ordered Sc0.5In0.5N in R3m, #160 was studied in MACE-MPA-0+D3(BJ) (machine-learned potential), where its isotropic shear modulus μ (Hill approximation) equals 42.82 GPa, its E_VRH equals 115.6 GPa, its C11 equals 209.1 GPa, its C12 equals 106.7 GPa, its C13 equals 84.45 GPa and its C33 equals 191.2 GPa. ordered Ta0.5Nb0.5C in P-6m2, #187 was studied in DFT (r2SCAN), where its formation energy from the elements equals -0.58 eV per atom. zincblende SeZn (uniaxial strain ∥ [001]: -2%) was studied in Stillinger-Weber (force field), where its strain energy Es equals 1.727 meV/atom and its uniaxial normal stress (compression negative) equals -1.204 GPa. Within DFT (PBEsol), zinc-blende CdTe in F-43m (-1.5% biaxial strain in the (110) plane) is found to have a density of 5.892 g/cm^3, a mean nearest-neighbour distance of 2.797 angstrom, a shortest Cd nearest-neighbour distance of 2.797 angstrom, a maximum first-shell bond length around cadmium of 2.806 angstrom and a lattice strain Δd/d0 of the (110) planes of 1.449 %. As measured, unstrained CdTe (cubic, F-43m) has a density of 5.86 g/cm³. CuRu3 in P-6m2, #187 was studied in DFT (PBEsol), where its resistivity ρ at 300 K equals 9.6 μΩ-cm. Within DFT (r2SCAN), WMoAgAl5 in P4/mmm is found to have a volume of 15.3 A^3/atom. chalcopyrite GaLiSe2 was studied in DFT (PBEsol), where its density equals 4.226 g/cm^3, its mean nearest-neighbour distance equals 2.441 angstrom, its unit cell dimension a equals 5.848 angstrom, its unit cell dimension c equals 10.78 angstrom and its mean bond length between the Li site and its 4 nearest neighbours equals 2.526 angstrom. As measured, GaLiSe2 (I-42d) has a = 5.861, c = 10.728 Å (powder X-ray diffraction). As measured, GaLiSe2 (Pna21) has a density of 4.24 g/cm³ (single crystal, calculated from X-ray cell). Within PET-OMat-S+D3(BJ) (machine-learned potential), zincblende AlP is found to have a volume of 20.3 A^3/atom. Ni2P2Y in I4/mmm, #139 was studied in DFT (r2SCAN), where its c-axis resistivity–mean free path product equals 12.70 10⁻¹⁶ Ω m². zincblende TeZn was studied in HSE06@PBE, where its theoretical energy gap equals 2.25 eV. When TeZn (F-43m) is measured, the band gap is 2.26 eV (298 K). Within DFT-LDA, tetragonal F2Mg (at 3 gigapascals) is found to have a theoretical smallest direct gap of 7.006 eV. Experiment gives F2Mg (P42/mnm) at ambient pressure a band gap of 12.4 eV (reflectance). Within PBE+D3(BJ), MgO3Zn2 in I-4m2, #119 (uniaxial strain ∥ [001]: +1.5%) is found to have a reciprocal of the direction-averaged inverse hole effective mass of 0.704 m_e. LiIn in Pm-3m was studied in DFT (PBE), where its electronic DOS in a window of about ±0.2 eV centered on the Fermi energy equals 0.312 states/eV per atom, its orientationally averaged unscreened plasma frequency equals 7.956 eV and its direction-averaged ρλ equals 9.790 10⁻¹⁶ Ω m². AlIn2N3 in P-3m1, #164 was studied in MACE-MPA-0 (machine-learned potential), where its volume equals 11.5 A^3/atom. C3HfTi2 in P-3m1, #164 was studied in PET-OMat-S (machine-learned potential), where its C44 equals 169.7 GPa, its Poisson's ratio (Voigt–Reuss–Hill average) equals 0.228, its longitudinal acoustic velocity (polycrystalline average) equals 7.675 km/s, its transverse elastic wave velocity in the polycrystal equals 4.558 km/s and its Debye temperature (elastic) equals 675.5 K. Within HSE06@PBE, CaAl2Si2-type BaMg2As2 in P-3m1 is found to have a theoretical energy gap of 1.73 eV. CaGeMg in F-43m, #216 was studied in DFT-LDA, where its volume equals 24.1 A^3/atom. SiC in P-6m2 (-0.5% biaxial strain in the (0001) plane) was studied in DFT-LDA, where its lowest Γ-point phonon frequency excluding acoustic modes (imaginary reported as negative) equals 70.71 cm⁻¹. Within DFT (PBEsol), P2Ru in Immm, #71 is found to have a density of 6.184 g/cm^3, a mean nearest-neighbour distance of 2.367 angstrom, a unit cell dimension a of 3.868 angstrom, a b-axis lattice constant of 4.340 angstrom, a unit cell dimension c of 5.215 angstrom and a mean bond length between the P site and its 3 nearest neighbours of 2.387 angstrom. Experimentally, P2Ru (Pnnm) has a density of 6.261 g/cm³ (x-ray). B2NP in P3m1, #156 (+1.5% isotropic strain within the (0001) plane) was studied in PET-OMat-S (machine-learned potential), where its volume equals 9.0 A^3/atom. CN2NbTi2 in I4mm, #107 was studied in DFT (PBEsol), where its C33 equals 611.0 GPa, its C44 equals 162.1 GPa, its Poisson's ratio (Voigt–Reuss–Hill average) equals 0.226, its longitudinal acoustic velocity (polycrystalline average) equals 9.405 km/s, its transverse elastic wave velocity in the polycrystal equals 5.599 km/s and its Debye temperature (elastic) equals 858.4 K. Within DFT-LDA, AsNaSn in P63mc, #186 is found to have an incompressibility of 33 GPa. Na2Te in Fm-3m, #225 was studied in SCAN, where its volume equals 31.9 A^3/atom. Experiment gives it a volume of 32.60 Å³/atom (diffraction). Within DFT (PBEsol), AlCu2 in I4/mmm is found to have a volume of 12.3 A^3/atom. AuPdSbSn in P3m1, #156 was studied in DFT (PBEsol), where its direction-averaged ρλ equals 11.60 10⁻¹⁶ Ω m², its basal-plane ρλ equals 10.28 10⁻¹⁶ Ω m², its c-axis resistivity–mean free path product equals 15.62 10⁻¹⁶ Ω m², its Poisson's ratio (Voigt–Reuss–Hill average) equals 0.371, its longitudinal acoustic velocity (polycrystalline average) equals 3.699 km/s and its transverse elastic wave velocity in the polycrystal equals 1.674 km/s. Within DFT (PBEsol), ceria (CeO2) in Fm-3m is found to have a volume of 13.1 A^3/atom. As measured, it has a volume of 13.19 Å³/atom (295 K, diffraction). NiAs-type BiNi was studied in DFT (PBE), where its volume equals 19.9 A^3/atom. Within GFN1-xTB (tight binding), CaF2-type NiSi2 (at 8 gigapascals) is found to have a lowest Γ-point phonon frequency excluding acoustic modes (imaginary reported as negative) of 214.1 cm⁻¹. Within PET-OMAD-S (machine-learned potential), TiWAlC in P-6m2 (remark: without LO-TO splitting) is found to have a highest Γ-point phonon frequency of 693 cm⁻¹. Within PET-OMAD-S (machine-learned potential), CoSSb in P213, #198 is found to have a longitudinal acoustic velocity (polycrystalline average) of 5.728 km/s, a transverse elastic wave velocity in the polycrystal of 3.422 km/s and a Debye temperature (elastic) of 448.2 K. Measurements on CoSSb (orthorhombic Pbca) find a Debye temperature of 426 K (single crystal, calorimetric, heat capacity). Measurements on CoSSb (phase not stated) find a longitudinal speed of sound of 5878 m/s (ultrasonic) and a transverse speed of sound of 3542 m/s (ultrasonic). Within PW91, ordered In0.5Al0.5N in R-3m, #166 ([1-100]–[0001] shear strain: +3.38%) is found to have a CBM effective mass of 0.32 m_e. BCr2 in I4/mcm, #140 was studied in DFT-LDA, where its volume equals 8.9 A^3/atom. As measured, it has a volume of 9.67 Å³/atom (diffraction).